crystal & symmetry & system & theory & remark & result & expt. \\
\hline
In₂GaAlSb₄ & Cm, no. 8 & - & hybrid DFT (HSE06) & - & calculated band gap 0.6 eV & - \\
Ti₃Au & P4/mmm, no. 123 & (001) plane strained biaxially by +1% & BEEF-vdW & - & average DOS within approximately ±0.2 eV of the Fermi level 1.011 states/eV per atom; average Fermi velocity 2.132 10⁵ m/s; ΔE vs. the undeformed cell 0.207 meV atom⁻¹; half-trace of the in-plane stress tensor (compression negative) 0.474 GPa & - \\
KGaGeS₄ & I-4, no. 82 & with the lattice vectors of KGaSnS₄ & DFT-PBEsol & - & ε_s 8 & - \\
CoN & F-43m & -1.5% uniaxial strain along [110] & DFT (r2SCAN) & - & lowest zone-center optical phonon frequency (negative if imaginary) 638.3 cm^-1 & - \\
VMoSi2 & Pmm2 & on the lattice of TiMoSi2 & WC & - & calculated band gap 0.0 eV & - \\
YIn₂AlN₄ & Cmmm, no. 65 & - & DFT-PBEsol & doubtful: two programs disagree under PBEsol & hole effective mass (harmonic mean over directions) 0.580 m₀ & - \\
TiSi & Cmcm & - & rMS-RPBEl & - & E_f -0.7 eV atom⁻¹ & TiSi (Pnma): formation enthalpy -143 kJ/mol (mass spectrometry) \\
VRuRhPt & Pmmm, no. 47 & - & PET-OMat-S (machine-learned potential) & - & lowest zone-center optical phonon frequency (negative if imaginary) 70.33 cm^-1 & - \\